Calculated properties

We ran DFT (PBEsol) on Y₃CuPd₂In₃ [P6̄] and found that its density of states N(E) averaged over approximately EF ± 0.4 eV is 0.613 states/eV per atom, its highest zone-center phonon frequency of the computed cell is 176.1 cm⁻¹ and its energy of mixing ΔE_mix (reference states: YCuIn and YPdIn, both in space group P6̄2m) is 6.607 meV/atom.
We ran DFT (PBEsol) on LaHgSi [I4₁md] (remark: without LO-TO splitting) and found that its ω_max(Γ) is 321 cm⁻¹.
When TaTiSi₂As₂ [P4mm] is calculated with PET-OMAD-S (machine-learned potential), the G_VRH is 95.29 GPa, the VRH Young's modulus is 234.0 GPa, the elastic modulus C11 is 237.9 GPa, the elastic modulus C12 is 105.8 GPa, the elastic modulus C13 is 82.42 GPa and the elastic modulus C33 is 272.4 GPa.
We ran rVV10 on ScSbSe₃ [P2₁/m] (under uniaxial strain of -1% in the [100] direction) and found that its lowest q = 0 optical phonon frequency ν_opt (minus sign if imaginary) is 48.62 cm⁻¹.
When TaPd₂Ni [P4/mmm] (ε_biax = -3.6% in the (001) plane, all other strains zero) is calculated with HSE03, the lowest q = 0 optical phonon frequency ν_opt (minus sign if imaginary) is 123.9 cm⁻¹.
In the lab, PbS0.5Se0.5 (alloy, Fm-3m) shows a band gap of 0.33 eV (300 K). When Pb2SSe [I41/amd] is calculated with DFT (PBEsol), the computed bandgap energy is 0.16 eV.
We ran DFT (r2SCAN) on Zr₃HfCN₃ [Amm2] and found that its electron-phonon mass enhancement parameter λ is 0.567 and its average distance an electron travels between collisions at 300 K is 6.718 nm.
When Mo₂PdSi₃ [Amm2] (keeping the Mo₂GeSi₃ lattice) is calculated with DFT (r2SCAN), the density of states N(E) averaged over approximately EF ± 0.2 eV is 0.720 states/eV per atom.
We ran HISS on MoSiGe [P3₂12] (at 3 gigapascals) and found that its computed bandgap energy is 0.63 eV.
We ran MS0 on HgMg3Te3Se [R3m] and found that its heat of formation is -0.86 eV atom⁻¹.
When ordered ScAl₀.₂₅Ga₀.₇₅ [Cm] (at 5 gigapascals) is calculated with SG4, the density of states N(E) averaged over approximately EF ± 0.2 eV is 1.006 states/eV per atom.
When Cd6Te5Se [P31m] is calculated with Stillinger-Weber (force field), the bulk modulus K is 44 GPa.